Computed values

Task: estimate the SevenNet-l3i5 (machine-learned potential) result for HgLiAgSiS4 (I-4) (lattice parameters set to AgLiHgSiSe4 values) (remark: without LO-TO splitting).
Answer: top zone-centre optical mode 418 cm^-1

Q: What does DFT (r2SCAN) give for Pd2Cl5F3 (Cm) (-3.6% biaxial strain in the (001) plane, other dimensions held) (remark: without LO-TO splitting)?
A: The top zone-centre optical mode is 628 cm^-1.

Q: What does PET-MAD-S 1.6 (machine-learned potential) give for GaRh7 (Fm-3m) (+2.4% uniaxial deformation along [001], cell otherwise fixed) (remark: without LO-TO splitting)?
A: The top zone-centre optical mode is 253 cm^-1.

Task: estimate the DFT (r2SCAN) result for Ga3SeP2 (Immm) (remark: without LO-TO splitting).
Answer: top zone-centre optical mode 258 cm^-1

Task: estimate the DFT-PBEsol result for RuPdNi2 (P4/mmm) (on the lattice of MnPdNi2) (remark: without LO-TO splitting).
Answer: top zone-centre optical mode 266 cm^-1

Task: estimate the CHGNet 0.3.0+D3(BJ) (machine-learned potential) result for In6As5N (P31m) (+1% biaxial strain in the (10-10) plane) (remark: without LO-TO splitting).
Answer: top zone-centre optical mode 347 cm^-1

Task: estimate the PBEsol+D3(BJ) result for SnCdAu2S4 (I-42m) (remark: without LO-TO splitting).
Answer: top zone-centre optical mode 332 cm^-1

Task: estimate the PET-OMAD-S (machine-learned potential) result for Mg2Sr2SiGe (P4mm) (-2.25% uniaxial deformation along [110], cell otherwise fixed) (remark: without LO-TO splitting).
Answer: top zone-centre optical mode 292 cm^-1

Q: What does optB88-vdW give for NaCl-type indium monoselenide (+2.25% biaxial (001) strain at constant perpendicular cell length) (remark: without LO-TO splitting)?
A: The top zone-centre optical mode is 96 cm^-1.
In the lab, unstrained InSe (gamma (layered), R3m) shows a highest zone-centre phonon of 227 cm⁻¹ (Raman).

Q: What does DFT-PBEsol give for K2CaCdSb2 (P-4m2) (-1.2% uniaxial strain along [100]) (remark: without LO-TO splitting)?
A: The top zone-centre optical mode is 211 cm^-1.

Task: estimate the DFT-PBEsol result for Zn6CdSe7 (R3m) (remark: without LO-TO splitting).
Answer: top zone-centre optical mode 241 cm^-1

Q: What does r²SCAN+D3(BJ) give for SbNS2F6 (C2/m) (at 2 gigapascals) (remark: without LO-TO splitting)?
A: The top zone-centre optical mode is 1564 cm^-1.

Q: What does rVV10 give for thiophosphoryl fluoride (Pmn2_1) (at 1.5 gigapascals) (remark: without LO-TO splitting)?
A: The top zone-centre optical mode is 895 cm^-1.

Task: estimate the MACE-MPA-0 (machine-learned potential) result for In2Cu3Ge (P6/mmm) (remark: without LO-TO splitting).
Answer: top zone-centre optical mode 215 cm^-1

Q: What does PET-OMAD-S (machine-learned potential) give for Pb2Ge3 (Imma) (remark: without LO-TO splitting)?
A: The top zone-centre optical mode is 226 cm^-1.

Task: estimate the PET-MAD-S 1.6+D3(BJ) (machine-learned potential) result for Bi2STeBr2 (P3m1) (remark: without LO-TO splitting).
Answer: top zone-centre optical mode 247 cm^-1

Q: What does PET-OMat-S+D3(BJ) (machine-learned potential) give for GeH3Cl (Cmc21) (at 4.5 GPa) (remark: without LO-TO splitting)?
A: The top zone-centre optical mode is 2209 cm^-1.

Task: estimate the DFT (r2SCAN) result for Ga4SbAsBi2 (I-4) (remark: without LO-TO splitting).
Answer: top zone-centre optical mode 235 cm^-1

Task: estimate the DFT-PBEsol result for ilmenite CdSnO3 (R-3) (-2.4% biaxial strain in the (10-10) plane) (remark: without LO-TO splitting).
Answer: top zone-centre optical mode 616 cm^-1

Q: What does DFT-PBEsol give for GeSi2N4 (Fd-3m) (at 7.5 gigapascals) (remark: without LO-TO splitting)?
A: The top zone-centre optical mode is 961 cm^-1.

Q: What does HISS give for Ga2Li2S3Se (C2) (remark: without LO-TO splitting)?
A: The top zone-centre optical mode is 383 cm^-1.

Task: estimate the hybrid DFT (HSE06) result for SnPb2SrTe4 (P4/mmm) (remark: without LO-TO splitting).
Answer: top zone-centre optical mode 140 cm^-1

Q: What does DFT (r2SCAN) give for GaBiO3 (Cm) (at 12 gigapascals) (remark: without LO-TO splitting)?
A: The top zone-centre optical mode is 704 cm^-1.

Q: What does DFT (r2SCAN) give for SrBaTe2O8 (R-3) (remark: without LO-TO splitting)?
A: The top zone-centre optical mode is 813 cm^-1.

Task: estimate the rVV10 result for Tl3SeCl (C2/m) (remark: without LO-TO splitting).
Answer: top zone-centre optical mode 141 cm^-1

Task: estimate the DFT (r2SCAN) result for AlPO4 (P21) (-1.2% biaxial strain in the (001) plane) (remark: without LO-TO splitting).
Answer: top zone-centre optical mode 1265 cm^-1

Task: estimate the DFT-PBEsol result for Si2Ge3C (Imm2) (-0.5% (001) biaxial strain) (remark: without LO-TO splitting).
Answer: top zone-centre optical mode 648 cm^-1

Task: estimate the DFT (r2SCAN) result for Sc2RuIr (Fm-3m) (remark: without LO-TO splitting).
Answer: top zone-centre optical mode 280 cm^-1

Q: What does PET-MAD-S 1.6+D3(BJ) (machine-learned potential) give for 1T-HfSe2 (P-3m1) (-1.6% uniaxial strain along [1-100]) (remark: without LO-TO splitting)?
A: The top zone-centre optical mode is 234 cm^-1.

Task: estimate the PET-OMAD-S (machine-learned potential) result for Ba2PtCuSb2 (P-6m2) (remark: without LO-TO splitting).
Answer: top zone-centre optical mode 181 cm^-1

Task: estimate the SevenNet-l3i5 (machine-learned potential) result for GaV3O8 (Cm) (remark: without LO-TO splitting).
Answer: top zone-centre optical mode 870 cm^-1

Q: What does SevenNet-l3i5 (machine-learned potential) give for Au6TeSe6 (R-3m) (remark: without LO-TO splitting)?
A: The top zone-centre optical mode is 195 cm^-1.